* SrCaLa₂Ag₂Se₆ [Pm]: MACE-MPA-0 (machine-learned potential) lowest optical phonon frequency at Γ (imaginary shown as negative) 43.67 cm^-1
* EuSrTi₂O₆ [I4̄2m]: PBEsol DOS within ~0.2 eV of EF 1.069 states/eV per atom, near-EF spin polarization 86.95 %, maximum site-projected spin moment 6.431 μ_B
* K2ZrCu2S4 [C2/m]: HSE06 ⟨d⟩ from the Zr site to its 6 NNs 2.602 Å
* C₁₄H₄S₁₂ [P1̄]: mTASK (remark: doubtful) conduction-band effective mass 2.46 m₀
* HfRh2Cu [P4/mmm]: LDA DOS within ~0.2 eV of EF 0.830 states/eV per atom, average Fermi velocity 3.045 10⁵ m/s
* UAsTe [P4/nmm], +1.5% biaxial strain in the (001) plane: HSE06 mean atomic volume 25.8 A^3/atom [expt.: unstrained UAsTe (P4/nmm): volume 25.36 Å³/atom (diffraction)]
* MgSnO2 [Imma]: HSE06+D3(BJ) theoretical VBM–CBM gap 2.40 eV
* Co₄Cu₅Ni [P2/m], +0.8% uniaxial strain along [100]: PBEsol net magnetic moment μ 0.70 μ_B/atom
* Nb₂WMoCo₈ [P3m1]: SevenNet-l3i5 (machine-learned potential) (remark: without LO-TO splitting) maximum zone-center phonon frequency (no LO-TO splitting) 387 cm^-1
* NbCu₂ [I4/mmm], on the lattice of MoCu2: r2SCAN second-order elastic constant C13 181.8 GPa, second-order elastic constant C33 277.1 GPa, second-order elastic constant C44 125.6 GPa, ν_VRH 0.359, speed of sound (longitudinal, polycrystalline) 5.732 km s⁻¹, transverse sound velocity vt of the polycrystalline aggregate 2.691 km s⁻¹
* Mg₂Y₆N [Fm3̄m], -2.4% biaxial strain in the (001) plane: HSE06 theoretical VBM–CBM gap 0.00 eV
* MnFePdNi [Pmmm], at 3 GPa: TPSS net magnetic moment μ 0.00 μ_B/atom
* PuGa [I4/mmm]: SevenNet-0 (machine-learned potential) (remark: doubtful) mean atomic volume 22.7 A^3/atom
* Sr₂Rh₂GeSi [P4mm], -3% biaxial strain in the (001) plane: PBEsol+DMFT maximum PM-phase persistent d-shell moment 0.017 μ_B, largest instantaneous d-shell magnetic moment 1.143 μ_B, effective mass enhancement 1.024
* C₆H₉N₃S₂ [P2₁], +2.4% biaxial strain in the (001) plane, other dimensions held: HSE06+D3(BJ) conduction-band effective mass 2.57 m₀
* V₄Mn₅O₁₂ [C2/c]: r²SCAN+rVV10 theoretical VBM–CBM gap 0.00 eV